First-principles data

Formula, Space group, System, Functional, Remark, Result, experiment
cubic BaO, Pm-3m, keeping the SrO lattice, AK13, -, CBM effective mass 0.47 m_e, "unstrained BaO (phase not stated): electron mass = 0.86 m_e (500 to 700 K, polaron, Hall mobility)"
Cu2GeSe3, Cc, -, GGA-PBEsol, -, a 6.758 angstrom; length of lattice vector b 11.76 angstrom; unit cell dimension c 6.807 angstrom; mass per unit volume 5.679 g/cm³; mean nearest-neighbour (NN) spacing 2.377 angstrom; cell angle beta (conventional cell) 109.3 °, "a = 6.77, b = 11.862, c = 6.771 Å (single crystal, 293 K, single-crystal X-ray diffraction, on the paper's own axes); Cu2GeSe3 (tetragonal): density = 5.57 g/cm³ (directly measured)"
monoclinic Rh2CrTe4, C2/m, -, GGA-PBEsol, -, a 12.78 angstrom; length of lattice vector b 4.016 angstrom; unit cell dimension c 6.970 angstrom; mass per unit volume 8.402 g/cm³; mean nearest-neighbour (NN) spacing 2.656 angstrom; cell angle beta (conventional cell) 121.9 °, -
triclinic C5H4N2O3Se2, P-1, pressure: 2 GPa, rVV10, -, CBM effective mass 1.54 m_e, -
monoclinic Sn4PbSe5, C2/m, ε_biax = +2.4% in the (001) plane, r²SCAN, -, energy relative to the unstrained structure 9.445 meV atom⁻¹; mean in-plane stress (negative in compression) 2.251 GPa, -
rhombohedral PdSrSb2O6, R3, -, rSCAN, -, hole conductivity effective mass (directional harmonic mean) 4.474 m_e, -
TiZr2S5Se, Cm, -, HSE06+D3, doubtful, CBM effective mass 0.65 m_e, -
Pd2AuIn, P4/mmm, -, HSE, -, second-order elastic constant C33 198.3 GPa; second-order elastic constant C44 75.79 GPa; Poisson's ratio (Hill) 0.331; longitudinal sound speed in the polycrystalline material 4.116 km/s; transverse wave speed c_T in a polycrystalline solid 2.069 km/s; Debye temperature from elastic constants 270.6 K, -